{"formula": "tetragonal La2TiGaO6 (lanthanum titanium gallium oxide)", "sg": "P4/mmm", "case": "15 GPa", "xc": "r2SCAN+D3(BJ)-ATM", "highest spin moment of any atom [Bohr magnetons]": 0.356}
{"formula": "orthorhombic ScVSi2 (scandium vanadium silicide)", "sg": "Pmn21", "case": "+2% equibiaxial strain in (001)", "xc": "GGA-PBE", "strain energy per atom [meV atom⁻¹]": 9.919, "direction-averaged in-plane stress σ_ip (positive for tension) [GPa]": 4.996}
{"formula": "cubic Co2Al3Sn intermetallic", "sg": "Fd-3m", "xc": "GGA-PBE", "a-axis lattice constant [angstrom]": 11.29}
{"formula": "monoclinic Sn3TiS4Se4", "sg": "C2/m", "case": "uniaxially strained by +2.4% along [001]", "xc": "r²SCAN", "volume per atom [Å³/atom]": 25.0}
{"formula": "Sr2HfMnO6", "sg": "P4/mmm", "case": "-3% uniaxial strain along [001]", "xc": "PET-OMat-S (machine-learned potential)", "remark": "not the ground state", "strain energy per atom [meV atom⁻¹]": 11.56, "σ (uniaxial, tension positive) [GPa]": -9.845}
{"formula": "TaSe2", "case": "sheet, +2% uniaxial strain in its plane, at right angles to a shortest lattice vector, other dimensions held", "xc": "WC", "E_vac − E_F [eV]": 5.46}
{"formula": "tetragonal CdSnSeTe", "sg": "P4mm", "xc": "DFT-LDA", "remark": "doubtful", "average DOS within approximately ±0.2 eV of the Fermi level [states/eV per atom]": 0.224, "⟨v_F⟩ [10⁵ m/s]": 6.153}
{"formula": "tetragonal Zr2Sr3S4Te3", "sg": "I4mm", "xc": "MACE-MPA-0 (machine-learned potential)", "volume per atom [Å³/atom]": 31.3}
{"formula": "trigonal lanthanum silver oxysulfide", "sg": "P3m1", "case": "uniaxially strained by +2.4% along [1-100]", "xc": "GGA-PBEsol", "strain energy per atom [meV atom⁻¹]": 1.440, "σ (uniaxial, tension positive) [GPa]": 1.010}
{"formula": "InB3N3P", "sg": "Pmm2", "xc": "r2SCAN+D3(BJ)", "E_form [eV per atom]": -0.16}
{"formula": "orthorhombic manganese selenide", "sg": "Cmc21", "expt.": "MnSe (P63mc): volume 24.70 Å³/atom (diffraction)", "xc": "r²SCAN", "volume per atom [Å³/atom]": 25.0}
{"formula": "rhombohedral SnSi4Ge5", "sg": "R3m", "case": "-0.75% equibiaxial strain in (0001)", "xc": "MACE-MPA-0 (machine-learned potential)", "volume per atom [Å³/atom]": 22.9}
{"formula": "orthorhombic Cu3AsSe2S2", "sg": "Cmm2", "xc": "GGA-PBE", "volume per atom [Å³/atom]": 20.5}
{"formula": "2H-tungsten diselenide", "case": "-1% equibiaxial strain in (0001)", "expt.": "unstrained WSe2 (2H, P63/mmc): band gap 1.2 eV", "xc": "HSE06@PBE", "computed band gap [eV]": 1.28}
{"formula": "CsSr2AsCl2", "sg": "P-6m2", "case": "+1.5% shear strain between [0001] and [1-100]", "xc": "HSE06@PBE", "computed minimum direct energy gap [eV]": 1.171}
{"formula": "hexagonal Re3Co3Pt2 intermetallic", "sg": "P-6m2", "case": "+1.5% shear deformation between [11-20] and [0001]", "xc": "GGA-PBEsol", "average DOS within approximately ±0.2 eV of the Fermi level [states/eV per atom]": 0.972, "spin polarization around the Fermi energy [%]": -22.63, "highest spin moment of any atom [Bohr magnetons]": 0.846, "strain energy per atom [meV atom⁻¹]": 1.174, "σ_shear [GPa]": 1.913}
{"formula": "tetragonal PdNiV intermetallic", "sg": "P4/nmm", "xc": "GGA-PBEsol", "crystal density [g cm⁻³]": 9.015, "mean nearest-neighbour (NN) spacing [angstrom]": 2.453, "a-axis lattice constant [angstrom]": 3.359, "unit-cell edge length c [angstrom]": 7.054, "mean bond length between the V site and its 9 nearest neighbours [angstrom]": 2.505}
{"formula": "cubic cesium hexafluoroaluminate", "case": "uniaxially strained by +1% along [111]", "xc": "r²SCAN", "remark": "without LO-TO splitting", "maximum zone-center phonon frequency (no LO-TO splitting) [cm-1]": 564}
{"formula": "tetragonal Pd2BaCTe", "sg": "P4mm", "xc": "PET-MAD-S 1.6 (machine-learned potential)", "remark": "without LO-TO splitting", "maximum zone-center phonon frequency (no LO-TO splitting) [cm-1]": 349}
{"formula": "tetragonal CuZnO2 (copper zinc oxide)", "sg": "P4/mmm", "xc": "MACE-MPA-0 (machine-learned potential)", "remark": "without LO-TO splitting", "maximum zone-center phonon frequency (no LO-TO splitting) [cm-1]": 379}
{"formula": "rock-salt LiCl", "sg": "Fm-3m", "case": "+1.6% uniaxial strain along [001]", "expt.": "unstrained LiCl (Fm-3m): electronic permittivity 2.7 (table mostly at 300 K), refractive index 1.662 (at 589 nm, 298 K)", "xc": "GGA-PBE", "softest optical mode frequency at q = 0 (negative if unstable) [cm-1]": 127.2, "mean high-frequency relative permittivity": 2.938, "isotropically averaged refractive index n(λ → ∞)": 1.714, "n_e − n_o": 0.000}
{"formula": "trigonal Mo2Co2NiSi4 (molybdenum cobalt nickel silicide)", "sg": "P3m1", "case": "+1.5% equibiaxial strain in (0001)", "xc": "GGA-PBE", "average DOS within approximately ±0.2 eV of the Fermi level [states/eV per atom]": 0.597}
{"formula": "orthorhombic BaPbSn2O6 (barium lead tin oxide)", "sg": "Pmm2", "xc": "PBE+D3(BJ)", "E_form [eV per atom]": -1.78}
{"formula": "Fe9NiPtPd", "sg": "Pm", "xc": "DFT-LDA", "average DOS within approximately ±0.4 eV of the Fermi level [states/eV per atom]": 1.064, "spin polarization around the Fermi energy [%]": -43.69, "highest spin moment of any atom [Bohr magnetons]": 2.683}
{"formula": "monoclinic GaAlN2 (gallium aluminum nitride)", "sg": "C2/m", "xc": "r²SCAN", "a-axis lattice constant [angstrom]": 10.51, "unit cell dimension b [angstrom]": 3.300, "unit-cell edge length c [angstrom]": 5.718, "crystal density [g cm⁻³]": 4.960, "mean nearest-neighbour (NN) spacing [angstrom]": 1.901, "lattice angle β of the conventional cell [degrees]": 122.6}
{"formula": "rhombohedral InGaSe2 (indium gallium selenide)", "sg": "R3m", "xc": "vdW-DF-cx", "conduction-band effective mass [m_e]": 0.07}
{"formula": "cubic Cs4CdPb3Br12 (cesium cadmium lead bromide)", "sg": "Im-3m", "case": "+2.4% equibiaxial strain in (001), other strain components zero", "xc": "GGA-PBEsol", "directional harmonic mean hole mass ⟨1/m_h*⟩⁻¹ [m_e]": 0.310, "strain energy per atom [meV atom⁻¹]": 7.250, "direction-averaged in-plane stress σ_ip (positive for tension) [GPa]": 1.234}
{"formula": "rhombohedral lanthanum gallate", "sg": "R-3c", "case": "+2.4% equibiaxial strain in (0001), other strain components zero", "xc": "GGA-PBE", "remark": "without LO-TO splitting", "maximum zone-center phonon frequency (no LO-TO splitting) [cm-1]": 597}
{"formula": "monoclinic selenium", "sg": "C2/m", "case": "2 GPa", "xc": "TPSS", "remark": "doubtful", "average DOS within approximately ±0.2 eV of the Fermi level [states/eV per atom]": 0.129}
{"formula": "tetragonal MoFe2Al intermetallic", "sg": "I4/mmm", "xc": "GGA-PBEsol", "magnetic moment per atom [μB per atom]": 0.00}
{"formula": "hexagonal niobium arsenide", "sg": "P63mc", "expt.": "NbAs (I41md): volume 17.39 Å³/atom (diffraction)", "xc": "WC", "volume per atom [Å³/atom]": 19.9}
{"formula": "cubic Hf2SiN4", "sg": "Fd-3m", "xc": "HSEsol", "computed band gap [eV]": 0.00}